Computed values

As measured, Re (P63/mmc) at ambient pressure has a Debye temperature of 429 K (0 K).
Q: What does GGA-PBEsol give for hcp Re in P63/mmc (at 8 GPa)?
A: The Debye temperature from elastic constants is 412.6 K.

Task: estimate the PET-OMAD-S (machine-learned potential) result for ZnIn2Se4 in I-4 (remark: without LO-TO splitting).
Answer: ω_max(Γ) 214 cm^-1

In the lab, RhNaO2 (R-3m) shows a = 3.097, c = 15.527 Å (diffraction).
Task: estimate the GGA-PBEsol result for O3-RhNaO2.
Answer: a-axis length 3.126 Å, c 15.28 Å, volumetric mass density 6.083 g/cm^3, average nearest-neighbor distance 2.142 Å, shortest Rh nearest-neighbour distance 2.063 Å and distance from rhodium to the furthest atom in its first coordination sphere 2.063 Å

Task: estimate the GGA-PBEsol result for NbW2 in P-3m1.
Answer: electrical resistivity at 300 K 3.6 μΩ cm

In experiments on CoSi2 (Fm-3m), the Debye temperature is 510 K.
Task: estimate the PET-OMAD-S (machine-learned potential) result for fluorite-type CoSi2.
Answer: polycrystalline longitudinal elastic wave velocity vl 7.756 km/s, isotropic aggregate VS 4.057 km/s and Debye temperature from elastic constants 582.3 K

Q: What does PBE+D3 give for MgCa3O4 in Pm-3m?
A: The average volume per atom is 13.1 Å^3/atom.

Q: What does DFT-LDA give for InAu2Sc in Fm-3m?
A: The mean density of states in a window of roughly ±0.2 eV centred on EF is 0.432 states/eV per atom and the ⟨vF⟩ is 7.312 10⁵ m/s.

Task: estimate the r²SCAN result for CdCu in P4/mmm (at the lattice parameters of PdCd).
Answer: mean density of states in a window of roughly ±0.2 eV centred on EF 0.261 states/eV per atom

Q: What does GGA-PBEsol give for Li2CN2 in I4/mmm (uniaxially strained by +2% along [001])?
A: The mean ε_trans is -0.888 %.

Experimentally, SnS2 (P-3m1) has a band gap of 2.3 eV (hexagonal).
Q: What does GW (G0W0@PBE) give for 2H-SnS2 in P-3m1?
A: The calculated energy gap is 1.98 eV.

Task: estimate the GGA-PBEsol result for In3BP4 in P-43m.
Answer: shear modulus (VRH average) 40.78 GPa, Hill-averaged Young's modulus 105.0 GPa, Γ-point frequency of the computational cell's topmost phonon branch 544.5 cm^-1, ΔH_mix relative to InP (F-43m) and BP (F-43m) 201.1 meV/atom, Poisson's ratio from the Hill-averaged bulk and shear moduli 0.288 and calculated Vickers hardness (empirical relation) 6.158 GPa

Q: What does GGA-PBEsol give for NbGa3 in I4/mmm (+1.5% biaxial strain in the (001) plane, other dimensions held)?
A: The average nearest-neighbor distance is 2.708 Å, the shortest Nb nearest-neighbour distance is 2.708 Å and the distance from niobium to the furthest atom in its first coordination sphere is 2.894 Å.

Q: What does r²SCAN give for NbSiC2 in P3m1 (remark: doubtful: the average over energy may be far from the value at the Fermi level itself, and can even change the other way)?
A: The mean density of states in a window of roughly ±0.2 eV centred on EF is 0.587 states/eV per atom.

Q: What does WC give for YTiSn in P4/nmm (on the lattice of YTiGe)?
A: The mean density of states in a window of roughly ±0.2 eV centred on EF is 1.081 states/eV per atom.

Task: estimate the PET-MAD-S 1.6 (machine-learned potential) result for ScKTe2 in R-3m.
Answer: elastic stiffness c44 27.65 GPa, Poisson's ratio from the Hill-averaged bulk and shear moduli 0.118, polycrystalline longitudinal elastic wave velocity vl 3.586 km/s, isotropic aggregate VS 2.360 km/s and Debye temperature from elastic constants 241.2 K

Task: estimate the PET-OMat-S (machine-learned potential) result for breithauptite (NiSb) in P63/mmc.
Answer: lowest zone-center optical phonon frequency (negative if imaginary) 129.3 cm^-1